## UIr3B2 (space group P6/mmm), +1.5% uniaxial strain along [0001]
HSE results
density of states within about 0.2 eV of the Fermi level: 0.211 states/eV per atom
spin polarisation near the Fermi level: 1.45 %
largest spin moment on one atom: 2.031 μB
energy relative to the unstrained cell: 3.346 meV/atom
uniaxial stress, positive in tension: 5.253 GPa

## TiNb2Ru4Al (space group R-3m), -1% biaxial strain in the (0001) plane
r²SCAN results
lattice constant a: 4.324 Å
lattice constant c: 21.72 Å
density: 9.418 g/cm³
mean distance to the nearest neighbour: 2.650 Å
shortest distance from Al to its first shell of neighbours: 2.656 Å
longest distance from Al to its first shell of neighbours: 2.714 Å

## ZrMgN<sub>2</sub> (space group P3m1)
r²SCAN results
theoretical smallest direct gap: 3.401 eV

## Ir<sub>10</sub>TiTa (space group Pmmm), ε<sub>biax</sub> = -1% in the (001) plane
r²SCAN results
volume: 14.4 Å³ per atom

## CIN (space group R3m)
r²SCAN+D3(BJ) results
volume: 25.7 Å³ per atom

## antiperovskite SnCa<sub>3</sub>O (space group Pm-3m)
PBE0 results
volume: 22.6 Å³ per atom
experimental value: volume 22.59 Å³/atom (diffraction)

## CdRbCl<sub>2</sub>Br (space group P4/mmm), fixed CsCdCl<sub>2</sub>Br cell
GGA-PBEsol results
theoretical smallest direct gap: 1.861 eV

## Sn2GeSi5 (space group P1)
HSE results
density: 3.930 g/cm³
mean distance to the nearest neighbour: 2.434 Å
lattice constant a: 8.131 Å
lattice constant b: 8.131 Å
lattice constant c: 8.133 Å

## AuUCsS<sub>3</sub> (space group Cmcm)
PBEsol+SOC results
theoretical band gap: 0.00 eV

## In4C3 (space group R-3m)
r²SCAN results
elastic constant C33: 167.2 GPa
elastic constant C44: 57.81 GPa
Poisson's ratio (Hill average): 0.266
longitudinal speed of sound in a polycrystal: 5.205 km/s
transverse speed of sound in a polycrystal: 2.938 km/s
elastic Debye temperature: 378.4 K

## NiPt<sub>2</sub>Co<sub>2</sub>Fe<sub>5</sub> (space group P4mm), +2.4% biaxial strain parallel to (100), zero out-of-plane strain
GGA-PBEsol results
magnetic moment: 1.87 μB per atom

## Ru<sub>2</sub>CaSrO<sub>6</sub> (space group P4/mmm)
r²SCAN results
reflectance at 589 nm: 9.071 %
refractive index at 589 nm: 1.825
extinction coefficient at 589 nm: 0.219
refractive index at 193 nm: 1.863

## δ-VPO<sub>5</sub>, uniaxial ε_[001] = +2%, ε<sub>⊥</sub> = 0
WC results
electron effective mass: 2.61 electron masses

## Cu<sub>8</sub>CaBaP<sub>4</sub> (space group C2/m), +1.5% biaxial strain parallel to (100), zero out-of-plane strain
r²SCAN results
density of states within about 0.4 eV of the Fermi level: 0.335 states/eV per atom
energy relative to the unstrained cell: 3.742 meV/atom
mean in-plane stress, positive in tension: 2.410 GPa

## beta-WO<sub>3</sub> (space group Pbcn), 4 GPa
r²SCANh results
theoretical smallest direct gap: 2.767 eV
experimental value: WO3 (P21/c) at ambient pressure: smallest direct gap 3.5 eV (direct optical gap, photoelectrochemical)

## Ir<sub>3</sub>PtGe<sub>2</sub> (space group P-6m2)
vdW-DF results
remark: doubtful: it includes the strain energy of another functional's geometry
formation energy: 0.14 eV per atom

## C<sub>2</sub>H<sub>8</sub>MgN<sub>2</sub>O<sub>4</sub>Se<sub>2</sub> (space group P2<sub>1</sub>/c), 8 GPa
vdW-DF3-opt2 results
theoretical smallest direct gap: 3.377 eV

## Al<sub>3</sub>CuPt<sub>4</sub> (space group P2/m), fixed Ag<sub>4</sub>CuAl<sub>3</sub> cell
SG4 results
theoretical band gap: 0.00 eV

## ordered Cd<sub>0.5</sub>Zn<sub>0.5</sub>S (space group P3m1), ε<sub>biax</sub> = -2% in the (0001) plane
GGA-PBEsol results
volume: 21.4 Å³ per atom

## Pb<sub>3</sub>BaLiB<sub>3</sub>N<sub>6</sub> (space group R-3m)
mTASK results
hole mass (harmonic mean over directions): 0.415 m_e

## TaW2 (space group Cmmm)
SevenNet-l3i5 (machine-learned potential) results
volume: 16.6 Å³ per atom

## AlAgSeSO<sub>8</sub> (space group Cm)
HSE results
theoretical band gap: 4.52 eV

## BiPb<sub>4</sub>SbBr<sub>2</sub> (space group Imma)
SevenNet-l3i5 (machine-learned potential) results
bulk modulus: 26 GPa

## ZnSnPb<sub>5</sub>Se<sub>7</sub> (space group R3m), 3 GPa
GGA-PBEsol results
volume: 25.3 Å³ per atom

## Co<sub>2</sub>PtNb (space group Amm2)
PET-OMat-S (machine-learned potential) results
shear modulus (Hill average): 109.8 GPa
Young's modulus (Hill average): 282.8 GPa
Poisson's ratio (Hill average): 0.287
longitudinal speed of sound in a polycrystal: 5.432 km/s
transverse speed of sound in a polycrystal: 2.968 km/s
elastic Debye temperature: 413.7 K

## C<sub>5</sub>H<sub>6</sub>N<sub>2</sub>O<sub>5</sub> (space group P-1), ε<sub>biax</sub> = +2.4% in the (001) plane
MGGAC results
remark: doubtful
electron effective mass: 6.14 electron masses

## Mn<sub>5</sub>Ta<sub>4</sub>Y (space group P4/mmm)
MS-PBEl results
remark: doubtful: it includes the strain energy of another functional's geometry
formation energy: -0.10 eV per atom

## ordered Ta<sub>0.8</sub>Nb<sub>0.2</sub>Mo (space group P4/mmm), [100]–[001] shear strain: +2.25%
r²SCAN results
density of states within about 0.2 eV of the Fermi level: 0.643 states/eV per atom
energy relative to the unstrained cell: 1.057 meV/atom
shear stress: 1.190 GPa

## Ta3Nb3In2 (space group I4mm)
r²SCAN results
density of states within about 0.2 eV of the Fermi level: 0.548 states/eV per atom
shear modulus (Hill average): 70.70 GPa
Young's modulus (Hill average): 184.7 GPa
elastic constant C11: 286.8 GPa
elastic constant C12: 97.28 GPa
elastic constant C13: 117.8 GPa

## ZrHf<sub>5</sub>O<sub>3</sub> (space group R3)
GGA-PBEsol results
remark: without LO-TO splitting
highest zone-center phonon: 418 cm⁻¹

## Mo<sub>5</sub>AlTi (space group Fmm2), 3 GPa
HSE12 results
volume: 15.2 Å³ per atom

## C<sub>6</sub>H<sub>6</sub>In<sub>2</sub>F<sub>2</sub>O<sub>4</sub> (space group P-1)
rVV10 results
lowest optical phonon at the zone centre (negative if imaginary): 59.82 cm⁻¹